Calculated properties

With PBE+D3(BJ), we obtain for a B_O center in AgO [P4_2/mmc] (biaxial ε_∥ = -0.8% on (001), 5% B) a near-Fermi-level density of states (DOS, window half-width ≈ 0.4 eV) of 0.468 states/eV per atom. Calculations on a free-standing 2D crystal of SiTe2 [P-3m1] (number of layers: 1) with PBE+D3(BJ) yield a cleaving energy of 0.42 J/m^2. Calculations on the (110) surface plane of face-centered cubic Ti (14.3 Å thick) with r2SCAN yield a work function Φ of 3.28 eV. Measurements on Ti (P63/mmc) find a work function of 4.17 eV (photoelectric). Calculations on Li2Ge2TaNbO10 [P2_1/m] with SevenNet-l3i5 (machine-learned potential) yield a B_0 of 96 GPa. Calculations on WGeSi [Cmcm] with r2SCAN (remark: doubtful: it includes the strain energy of another functional's geometry) yield a formation enthalpy of -0.06 eV/atom. With MACE-MPA-0 (machine-learned potential), we obtain for an As_Sb⁰ center in In2AsSb [R-3m] (28 atoms per supercell, pure elements as reference) a ΔE_f of -0.04 eV. With r2SCAN, we obtain for the (001) surface plane of orthorhombic BaCl2 [Pnma] (18.7 Å thick) a surface energy of 0.31 J/m^2. With r2SCAN, we obtain for CdP2 [I4_122] a lattice parameter a of 7.754 angstrom and a unit cell dimension c of 4.482 angstrom. Experiment gives CdP2 (I4122) a = 7.683, c = 4.46 Å (X-ray diffraction). Calculations on the (10-10) surface plane of wurtzite MgO (14.3 Å thick) with PBE yield a calculated smallest direct gap of 2.858 eV. When bulk MgO (NaCl type, Fm-3m) is measured, the band gap is 8.0 eV. With PBE+D3(BJ), we obtain for a free-standing 2D crystal of beta-PbO (N = 4 layers) an electron affinity χ of 2.55 eV. With LDA, we obtain for GaInTe2 [I222] a calculated electronic band gap of 0.00 eV. With r2SCAN, we obtain for a (11-20) film of Ca2N (about 9 Å thick) a work function Φ of 2.25 eV. With PET-OMat-S+D3(BJ) (machine-learned potential), we obtain for a free-standing 2D crystal of Bi2S3 [R-3m] (number of layers: 1) a cleaving energy of 0.32 J/m^2. Calculations on the (111) surface of L12 Pt3Zn [Pm-3m] (8.9 Å film) with PW91 yield a work function Φ of 5.24 eV. With r2SCAN, we obtain for the (100) surface plane of β-tin-type InSb (11.9 Å thick) a work function Φ of 4.44 eV. In experiments on InSb (F-43m), the work function is 4.77 eV (300 K, photoelectric emission). Calculations on CuAu-ordered GaAlAs2 [P-4m2] with PET-OMAD-S (machine-learned potential) yield a Γ-point frequency of the computational cell's topmost phonon branch of 358.2 cm⁻¹ and an enthalpy of mixing ΔH_mix from the F-43m end members GaAs and AlAs of 4.176 meV per atom. With MACE-MPA-0 (machine-learned potential), we obtain for FeCo2Pt3 [P4/mmm] a B_0 of 225 GPa. Calculations on a free-standing 2D crystal of Ga2In4TeSe5 [Cm] (number of layers: 1) with r2SCAN+rVV10 yield an ionization potential (IP) of 5.75 eV. With PBE+D3(BJ), we obtain for a Bi_Te center (next to 3 Mo) in MoWS2Te2 [P3m1] (1-in-8 replacement) a lattice parameter a of 3.326 angstrom, a unit cell dimension c of 12.76 angstrom, a mean dopant-site bond length (CN = 3) of 2.890 angstrom and a lattice volume change on a per-atom basis of 0.173 %. Calculations on the (10-10) surface of Al2GaB3N3P3 [P31m] (9.6 Å film) with PBE0@PBE yield an ionization potential (IP) of 5.90 eV. With PBE, we obtain for the (11-20) surface plane of SnCdSb2 [R3m] (9.4 Å thick) a mean nearest-neighbour distance of 2.817 angstrom, a geometric slab thickness excluding atomic radii of 8.141 angstrom and a shortest interatomic distance of 2.762 angstrom. Calculations on a free-standing 2D crystal of MoWSO3 with revPBE yield a calculated electronic band gap of 1.08 eV. With MACE-MPA-0 (machine-learned potential), we obtain for GaAlLu2O6 [R3] an enthalpy of mixing ΔH_mix from the R32 end members LuAlO3 and LuGaO3 of -4.117 meV per atom. Calculations on PdCoAs [Pnma] with PET-OMat-S (machine-learned potential) yield a B_0 of 165 GPa. Calculations on AlInO3 [R-3c] with PBE yield a B_0 of 138 GPa. With PBE+D3(BJ), we obtain for SeS2 [C2] (remark: doubtful) a lattice parameter a of 7.576 angstrom and a lattice parameter b of 4.029 angstrom. Calculations on AlGaSb2 [C222] with PBE yield a near-Fermi-level density of states (DOS, window half-width ≈ 0.4 eV) of 0.396 states/eV per atom. Calculations on an Au_Pd center (8-fold site) in Pd5Ca [P6/mmm] (1-in-30 replacement) with MACE-MPA-0 (machine-learned potential) yield a substitution energy E_sub of -0.30 eV. With MACE-MPA-0 (machine-learned potential), we obtain for a Mo_W⁰ center in Mo2WSi6 [C222] (36 atoms per supercell, pure elements as reference) a ΔE_f of -0.60 eV. Calculations on the (11-20) surface plane of Zn2MgO3 [P3m1] (9.8 Å thick) with r2SCAN+D3(BJ)-ATM yield a calculated electronic band gap of 2.10 eV. In the lab, Zn2MgO3 (alloy, P63mc) shows a band gap of 3.99 eV (film, optical transmission). Calculations on Ni substituting for Fe in Fe [I4/mmm] (under +3% of biaxial strain in the (001) plane, 3.12% Ni) with PBE yield a near-Fermi-level density of states (DOS, window half-width ≈ 0.4 eV) of 0.962 states/eV per atom, a spin polarization around the Fermi energy of 7.77 %, a total magnetization of the cell of 73.26 Bohr magnetons and a largest single-site spin moment (m_max) of 2.416 Bohr magnetons. With PBE+D3, we obtain for the (001) surface plane of rock-salt SiC (8.1 Å thick) (remark: doubtful: it includes the strain energy of another functional's geometry) a surface energy of 1.80 J/m^2. In the lab, SiC (hexagonal, P63mc) shows a mean surface energy of 3 J/m².